r2SCAN+rVV10 gives cubic lithium radium bromide (LiRaBr3) (space group Pm-3m) a ρ_calc of 5.63 g/cm3, an energy above the lowest-energy combination of other phases of 38 meV per atom and a crystal binding energy relative to isolated atoms of 3.71 eV per atom.
r2SCAN+rVV10 gives trigonal cesium platinum carbide (Cs2PtC2) (space group P-3m1) a ρ_calc of 5.66 g/cm3, an energy above the lowest-energy combination of other phases of -52 meV per atom and a crystal binding energy relative to isolated atoms of 4.78 eV per atom.
r²SCAN gives BaCo2Ge2O7 (space group Cmcm) a net magnetic moment μ of 0.00 μ_B/atom.
PBEsol predicts that cubic Th-Pa-Al compound ThPaAl4 (space group F-43m) has an intrinsic resistivity at 300 K of 43.1 micro-ohm cm.
r2SCAN+rVV10 gives monoclinic H3LiNa2S3 (space group Cm) a formation energy from the elements of -0.82 eV per atom.
r2SCAN+rVV10 gives monoclinic ordered Zr0.5Ti0.5Se2 (space group P2/c) a formation energy from the elements of -1.41 eV per atom.
r²SCAN predicts that rhombohedral AsKP2Zn4 (space group R3m) has a CBM effective mass of 0.35 m0.
PBEsol predicts that hexagonal calcium magnesium nitride (Ca3MgN) (space group P6_3/mmc) has a lowest principal resistivity ρ_min at 300 K (phonon scattering only) of 23.82 micro-ohm cm, a maximum-to-minimum directional resistivity ratio of 2.10, a resistivity due to phonon scattering at 77 K, calculated with Ziman's formula of 6.47 micro-ohm cm, a temperature coefficient of resistivity (TCR) due to electron-phonon scattering at 300 K of 0.36 % per K, a τ_Drude(300 K) of 15.6 fs and a Drude plasma frequency ωp from PBEsol of 2.93 eV.
HSE06 predicts that tetragonal strontium copper oxide (SrCu2O2) (space group I4_1/amd) has a net magnetic moment μ of 0.00 μ_B/atom.
the Bethe-Salpeter equation (on r2SCAN's bands) predicts that monoclinic CN2Rb2 (space group C2/m) has an Eb^BSE (lowest singlet exciton) of 0.945 eV, an energy separation from S1 to the first bright excitonic state of 653 meV and an energy spacing from the lowest singlet exciton (S1) to the first nondark one of 234 meV.
r²SCAN gives C15 Fe2Hf (space group Fd-3m) a formation energy from the elements of -0.26 eV per atom.
r²SCAN predicts that tetragonal silver mercury tin sulfide (Ag2HgSnS4) (space group I-42m) has a calculated band-gap energy of 0.30 eV. As measured, Ag2HgSnS4 (orthorhombic) has a band gap of 1.45 eV (77 K).
PBEsol gives YIr2BeSi (space group I4mm) an electron-phonon-coupling-weighted log-average phonon energy of 18.8 meV and an electron–phonon coupling constant times mean square phonon energy of 273 meV².
r2SCAN+rVV10 predicts that trigonal F6HN (space group P3m1) has a formation energy from the elements of -0.72 eV per atom.
HSE06 gives orthorhombic sodium beryllium hydride (NaBeH3) (space group Immm) an atomic volume of 10.9 Å³ per atom.
r²SCAN gives Na5Li4Ta3S12 (space group Pmn21) a static dielectric constant κ of 6.6.
r²SCAN gives DyCo3B2 (space group P6/mmm) (remark: 4f moments left out) a maximum magnetic moment on an individual atom of 0.60 μ_B, a saturation magnetisation μ_0M_s of 0.00 T, a magnitude of the spin polarization at the Fermi level of 0.0 % and an energy by which FM order is favored over the best competing order of -16 meV per magnetic atom. Measurements on it find a saturation moment per atom of 1.267 μB (5 K, SQUID magnetometry).
a learned potential, quasi-harmonic to first order, on a structure that the potential relaxed and DFT didn't gives orthorhombic B2K3O6Y (space group Pnnm) an αL (directional avg., 300 K, ML potential) of 7.6 ppm/°C, an average Grüneisen parameter at 300 K from a machine-learning potential of 0.78, a thermal pressure coefficient αK_T at 300 K (MLIP) of 1.58 MPa/K, a linear thermal expansion coefficient along the a axis at 300 K from a machine-learning potential of -3.6 ppm/°C, a linear thermal expansion coefficient along the b axis at 300 K from a machine-learned potential of 27.7 ppm/°C and a linear thermal expansion coefficient αc at 300 K calculated with a machine learning interatomic potential of -1.1 ppm/°C.
r2SCAN+rVV10 predicts that rhombohedral I2Mg9Se8 (space group R-3m) (remark: without LO-TO splitting) has a highest Γ-point phonon frequency of 331 cm^-1.
PBEsol gives monoclinic lithium mercury bromide (Li2HgBr4) (space group Pc) an atomic volume of 28.5 Å³ per atom.
HSE06 predicts that cubic thallium radium niobium oxide (TlRa2NbO6) (space group Fm-3m) has a calculated smallest direct gap of 3.72 eV, a ρ_calc of 9.21 g/cm3 and an energy above the lowest-energy combination of other phases of -28 meV per atom.
r²SCAN gives trigonal B2Ba3O12Ti3 (space group P31m) a ρ_calc of 4.95 g/cm3, an energy above the lowest-energy combination of other phases of 12 meV per atom and a crystal binding energy relative to isolated atoms of 6.55 eV per atom.
r2SCAN, calibrated predicts that ilmenite-type O3SnTi (element: Sn) has a δIS(¹¹⁹Sn) of 2.88 mm/s.
r²SCAN gives tetragonal GeLi2O4Zn (space group I-4m2) an electron density-of-states effective mass of 0.41 m0, an effective electron mass mn* in the direction of lowest mass of 0.39 m0, an electron effective mass in the heaviest direction of 0.48 m0, an energy separation to the next conduction band at the CBM of 3.37 eV, a hole density-of-states effective mass of 4.96 m0 and a hole effective mass in the lightest direction of 1.32 m0.